Experimentally, Si0.5Ge0.5 (diamond-type random alloy, Fd-3m) has a highest zone-centre phonon of 490 cm⁻¹ (film, 300 K, Raman scattering).
Q: What does MACE-MPA-0 (machine-learned potential) give for SiGe (#8) (remark: without LO-TO splitting)?
A: The highest-frequency Γ mode without LO–TO splitting is 401 cm⁻¹.

As measured, unstrained GaN (P63mc) has a volume of 11.52 Å³/atom (diffraction).
Q: What does Stillinger-Weber (force field) give for wurtzite GaN (+1.5% isotropic strain within the (112̄0) plane)?
A: The volume per atom is 11.7 Å³ per atom.

Q: What does PET-OMAD-S (machine-learned potential) give for GeSiS₂Se₂ (#5) (67% unlike-species pairs, C2 ordering)?
A: The volume per atom is 24.3 Å³ per atom.

Q: What does rSCAN give for ZrSiC₂ (#156) (under an applied pressure of 9 GPa)?
A: The computed band gap Eg is 0.19 eV.

Task: estimate the GGA-PBE result for NiCoZnSi (#216) (under an applied pressure of 6 GPa).
Answer: cell length a 5.644 Å, D_calc 7.797 g cm⁻³, average nearest-neighbor distance 2.444 Å and average distance from the Ni site to its 8 nearest neighbors 2.444 Å

Task: estimate the revPBE result for Cu2TeSe (P-6m2) (-3% biaxial strain in the (0001) plane).
Answer: near-Fermi-level density of states (DOS, window half-width ≈ 0.2 eV) 0.633 states/eV per atom, strain energy 8.309 meV/atom and ⟨σ∥⟩ (tension positive) -2.030 GPa

Task: estimate the GGA-PBEsol result for Ga₃AlN₂P₂ (#156) (-1% isotropic strain within the (112̄0) plane).
Answer: near-Fermi-level density of states (DOS, window half-width ≈ 0.2 eV) 0.081 states/eV per atom, strain energy 2.142 meV/atom and ⟨σ∥⟩ (tension positive) -2.220 GPa

Task: estimate the GGA-PBE result for Al₄P₃As (#160) (shear strain of +3% between the [0001] and [112̄0] directions).
Answer: hole conductivity effective mass (directional harmonic mean) 0.338 mₑ, strain energy 2.407 meV/atom and τ 1.197 GPa